DFT results

r²SCAN gives Se substituting for As (site 2 of 2) in Ga3P2As (Cm) (1 in 6) a unit-cell edge length a of 12.93 Å, a lattice constant b of 3.909 Å, a lattice parameter c of 11.09 Å, a mean dopant–neighbour distance over the 4 closest atoms of 2.542 Å and a relative change in volume per atom of 0.472 %. vdW-DF-C09 gives WMoS₂Te₂ (Cm, No. 8) a theoretical electronic band gap of 0.42 eV. PBE0@PBE predicts that a neutral S vacancy (site 1 of 7) in W₄S₇Se (Pm, No. 6) (24 atoms/cell) has a theoretical largest spacing between adjacent energy levels near the Fermi level of 1.513 eV and a theoretical HOMO-LUMO gap of 1.513 eV. SevenNet-0 (machine-learned potential) predicts that TiNb₃Li₄ (Im-3m, No. 229) has a bulk elastic modulus of 79 GPa. GGA-PBEsol gives Pt substituting for Ni in Co2NiAl (I4/mmm) (1 in 8) a DOS near E_F (about ±0.4 eV) of 1.174 states/eV per atom, a spin polarisation of the electronic states near the Fermi level of -52.65 % and a largest on-site spin moment of 1.151 Bohr magnetons. LDA gives the (11-20) Zn₃SSe₂ surface (P3m1, No. 156) (d_slab = 6.0 Å) an ionization potential (IP) of 6.12 eV. GGA-PBEsol predicts that a neutral F vacancy (site 1 of 3) in MgZn₃F₈ (Immm, No. 71) (36 atoms/cell) (remark: doubtful) has a total spin magnetic moment of the cell of 0.111 Bohr magnetons and a largest on-site spin moment of 0.005 Bohr magnetons. GGA-PBE gives the (1 0 0) ZrTiO₄ surface (I-4m2, No. 119) (d_slab = 7.8 Å) a surface formation energy of 0.57 J m⁻². PBE+D3(BJ) predicts that Cd substituting for Ca in cubic perovskite CsCaCl3 (Pm-3m) (1 in 7) has a substitutional energy of 4.34 eV. EAM (force field) gives CoPtNi (P4/nmm, No. 129) an average volume per atom of 12.0 Å^3/atom. LDA predicts that the (001) surface of MnP-type NiSi (Pnma) (5.5 Å film) has a DOS near E_F (about ±0.2 eV) of 0.624 states/eV per atom. PBE+D3(BJ) predicts that an atomically thin sheet of Bi₃Se₄ (R-3m, No. 166) (layer count 1) has an avg. NN distance r_NN of 2.903 Å, a thickness between the outermost atoms of 10.06 Å and a unit-cell edge length a of 4.287 Å. MEAM (force field) predicts that the (1 1 0) L10 NiCu surface (P4/mmm, No. 123) (d_slab = 3.4 Å) has a surface formation energy of 1.57 J m⁻². PBE+D3(BJ) gives MoReS₄ (Pm, No. 6) a DOS near E_F (about ±0.2 eV) of 0.470 states/eV per atom. GGA-PBEsol predicts that the (11-20) ZrSiC₂ surface (R3m, No. 160) (d_slab = 9.9 Å) has a theoretical electronic band gap of 0.77 eV. SevenNet-l3i5 (machine-learned potential) gives Ga₄C (R-3m, No. 166) a G_H of 10.71 GPa, an isotropic Young's modulus in the Voigt–Reuss–Hill (VRH) scheme of 29.96 GPa, a C11 of 58.66 GPa, a C12 of 43.37 GPa, a C13 of 37.64 GPa and a C33 of 92.78 GPa. PET-OMat-S (machine-learned potential) predicts that InAl₄P₃As₂ (Cm, No. 8) (remark: without LO-TO splitting) has a highest phonon wavenumber at q = 0 (without LO–TO splitting) of 421 cm-1. HSEsol predicts that an atomically thin sheet of BiSbTe₃ (R3m, No. 160) (3-layer) (remark: doubtful) has an ionization potential (IP) of 5.32 eV. vdW-DF-cx predicts that the (11-20) surface of SrSi2 (P-3m1) (9.9 Å film) (remark: doubtful: it includes the strain energy of another functional's geometry) has a surface formation energy of 0.84 J m⁻². GGA-PBE gives Li (Im-3m) an average volume per atom of 19.8 Å^3/atom. Measurements on it find a volume of 21.61 Å³/atom (293 K, diffraction). MACE-MPA-0 (machine-learned potential) predicts that Al₈N₂As₄SbP (Fmm2, No. 42) has an average volume per atom of 19.6 Å^3/atom. GGA-PBEsol predicts that the (010) surface of ScVSiGe (Pmc21) (5.1 Å film) has a theoretical electronic band gap of 0.00 eV. GGA-PBEsol gives a neutral Li-on-Au antisite in Li3Au (Fm-3m) (32-atom cell) a DOS near E_F (about ±0.4 eV) of 0.347 states/eV per atom. GGA-PBEsol predicts that Sb substituting for Si in GeSiO4 (Cmmm) (1 in 4) has a unit-cell edge length a of 6.273 Å, a lattice constant b of 6.240 Å, a lattice parameter c of 2.868 Å, a mean dopant–neighbour distance over the 6 closest atoms of 2.038 Å and a relative change in volume per atom of 8.495 %. GGA-PBEsol predicts that a neutral S vacancy (next to 3 Re) in MoRe₃S₄Te₄ (R3m, No. 160) (24 atoms/cell) has a DOS near E_F (about ±0.4 eV) of 0.413 states/eV per atom. GGA-PBEsol predicts that the (0 1 0) Sn₃SeTe₂ surface (C2/m, No. 12) (d_slab = 6.6 Å) has a surface formation energy of 0.51 J m⁻². SevenNet-0 (machine-learned potential) predicts that a neutral O vacancy (site 2 of 3) in NaTiSi2O6 (C2/c) (40-atom cell, from the pure elements) has a defect formation energy of 5.68 eV. GGA-PBE predicts that In3Ga3Al2P8 (C2) has a directional harmonic mean hole mass ⟨1/m_h*⟩⁻¹ of 0.215 m₀ and a mixing energy relative to Ga₃AlP₄ and In₃AlP₄ in the Pmm2 structure of 7.888 meV/atom. revPBE predicts that the (1 0 0) LiFeAs surface (P4/nmm, No. 129) (d_slab = 5.7 Å) (remark: doubtful: it includes the strain energy of another functional's geometry) has a surface formation energy of 1.01 J m⁻². GGA-PBEsol gives the (0 1 0) CuAl₃ surface (C2/m, No. 12) (d_slab = 5.6 Å) a DOS near E_F (about ±0.2 eV) of 0.400 states/eV per atom. GGA-PBE gives the (110) surface of beta-LiPb (Pm-3m) (12.6 Å film) (remark: doubtful) a DOS near E_F (about ±0.2 eV) of 0.290 states/eV per atom. GGA-PBE gives the (001) surface of B20 MnSi (P213) (4.5 Å film) a surface formation energy of 2.01 J m⁻².